Simulation summary

BiTeF in P3m1, -0.8% uniaxial strain along [11-20] by SevenNet-0+D3(BJ) (machine-learned potential) (remark: doubtful: it relaxed to a cell whose proportions differ from the given one's by over 8%) => volume per atom 24.5 Å3/atom
CdMg3S3Te in R3m, +1% uniaxial strain along [11-20] by DFT (LDA) => volume per atom 25.3 Å3/atom
Al2In3Sb5 in R3m by PET-OMat-S (machine-learned potential) => volume per atom 33.9 Å3/atom
germanium carbide in R-3m, -0.5% biaxial strain in the (0001) plane by DFT-PBEsol => volume per atom 12.1 Å3/atom
chalcopyrite ZnGeP2 in I-42d, -1% biaxial strain in the (001) plane by SCAN => volume per atom 19.6 Å3/atom [expt.: unstrained ZnGeP2 (I-42d): volume = 20.05 Å³/atom (diffraction)]
GeSi2Ti6 in P-62m by PET-OMat-S (machine-learned potential) => volume per atom 16.0 Å3/atom
CuLu3O6 in P-1 by MACE-MPA-0 (machine-learned potential) => volume per atom 12.3 Å3/atom
Au2BiIn in Pm, at 8 GPa by PET-OMat-S (machine-learned potential) (remark: doubtful: it relaxed to a cell whose proportions differ from the given one's by over 8%) => volume per atom 21.5 Å3/atom
Hf2S6Se2SnZr in Cm by r2SCAN+rVV10 => volume per atom 23.6 Å3/atom
ScZn3InO6 in R3m, at 4 GPa by DFT-PBEsol => volume per atom 12.0 Å3/atom
MgO4Y2 in Imma by BEEF-vdW => volume per atom 14.4 Å3/atom
CaSnZn in P6_3mc, at 0.5 GPa by DFT-PBEsol => volume per atom 22.6 Å3/atom [expt.: CaSnZn (P63mc) at ambient pressure: volume = 23.86 Å³/atom (diffraction)]
NdIr2 in Fd-3m by MACE-MPA-0 (machine-learned potential) => volume per atom 19.0 Å3/atom [expt.: volume = 18.33 Å³/atom (diffraction)]
CN5Ti2V4 in P3m1 by hybrid DFT (HSE06) => volume per atom 8.9 Å3/atom
silicon(IV) selenide in P4_12_12 by DFT-PBEsol => volume per atom 20.7 Å3/atom [expt.: SiSe2 (Ibam): volume = 28.25 Å³/atom (diffraction)]
BaPdZnAl in R3m by DFT (r2SCAN) => volume per atom 24.9 Å3/atom
boron monoselenide in R-3m by r2SCAN+D3(BJ) => volume per atom 16.1 Å3/atom
P4SbSc5 in Immm by DFT (r2SCAN) => volume per atom 20.1 Å3/atom
MgPb2Se5Zn2 in I-4m2 by vdW-DF3-opt2 => volume per atom 29.2 Å3/atom
TaV3C2N2 in P3m1 by DFT-PBEsol => volume per atom 9.4 Å3/atom
Al2AsBP2 in I-4m2 by PET-OMat-S (machine-learned potential) => volume per atom 18.3 Å3/atom
Br2ClCsIn2 in I4/mmm by PET-MAD-S 1.6 (machine-learned potential) => volume per atom 38.6 Å3/atom
AlAs3In3N in Cm by r2SCAN+D3(BJ)-ATM => volume per atom 23.0 Å3/atom
Cs3S3Sb in R3m by PET-MAD-S 1.6+D3(BJ) (machine-learned potential) => volume per atom 36.3 Å3/atom